formula	space group	system	functional	remark	result	lab value
CSi<sub>5</sub>N<sub>8</sub>	I-4, no. 82	-	DFT (PBEsol)	-	volume per atom 8.9 Å³ per atom	-
TiMoC	P3m1, no. 156	-	DFT (PBE)	-	electronic DOS in a window of about ±0.2 eV centered on the Fermi energy 0.632 states/eV per atom; mean carrier speed at the Fermi energy 1.996 10⁵ m/s; intraband plasma frequency ω<sub>p</sub> (isotropic average) 2.133 eV; bare in-plane plasma frequency ω<sub>p</sub>,ab 2.106 eV; ω<sub>p</sub> ∥ c 2.187 eV; ρ<sub>0λ</sub> averaged over transport directions 20.74 10⁻¹⁶ Ω m²	-
Ti<sub>2</sub>TaCo<sub>6</sub>Al<sub>3</sub>	Pmm2, no. 25	(001) biaxial strain, ε = +1%	MACE-MPA-0 (machine-learned potential)	-	strain energy per atom 1.871 meV atom⁻¹; avg. in-plane stress (+ = tension) 2.277 GPa	-
ordered LiCa<sub>2</sub>Zn<sub>0.5</sub>Cd<sub>0.5</sub>	R-3m, no. 166	(0001) plane strained biaxially by +3%, remaining dimensions unchanged	PET-MAD-S 1.6 (machine-learned potential)	-	strain energy per atom 9.452 meV atom⁻¹; avg. in-plane stress (+ = tension) 1.703 GPa	-
rubidium	Im-3m, no. 229	-	BLYP	doubtful: the pseudopotential, basis or grid may have caused an error	B<sub>0</sub> 6 GPa	bulk modulus = 2.6 GPa (cubic, 298 K)
CaCdZn2O4	Amm2	-1.5% biaxial strain in the (010) plane	PBEsol+SOC	-	electron band mass 0.21 m₀	-
CoPdNiSi<sub>6</sub>	Imm2, no. 44	-	optB88-vdW	-	formation energy per atom -0.23 eV per atom	-
tetragonal germanium dioxide	-	uniaxial [001] strain of -1%	DFT (PBE)	-	electron band mass 0.19 m₀	-
MoRe	Pm-3m, no. 221	-	PW91	-	electronic DOS in a window of about ±0.2 eV centered on the Fermi energy 0.986 states/eV per atom; mean carrier speed at the Fermi energy 6.074 10⁵ m/s	-
scandium oxide	R-3c, no. 167	-	DFT (PBE)	-	electron band mass 1.65 m₀	-
beta-PdZn	P4/mmm, no. 123	uniaxial [100] strain of +2%	DFT (PBEsol)	-	lattice parameter c 3.294 Å; mass density 10.33 g cm⁻³; nearest-neighbor distance averaged over all atoms 2.628 Å; shortest Pd–neighbor distance in the first coordination shell 2.628 Å; d<sub>max</sub> from Pd to its first coordination shell 2.923 Å; strain averaged over the two transverse directions -0.731 %	unstrained PdZn (P4/mmm): a = 2.899, c = 3.346 Å (diffraction)
ordered W<sub>0.5</sub>Mo<sub>0.5</sub>N	Pmma, no. 51	-	DFT (PBEsol)	doubtful: the cells may differ in a second way, such as a distortion that only some of them made, so their differences needn't come from the stated change	electronic DOS in a window of about ±0.4 eV centered on the Fermi energy 0.445 states/eV per atom; energy difference ΔE with respect to the Cm ordered configuration 6.837 meV atom⁻¹	-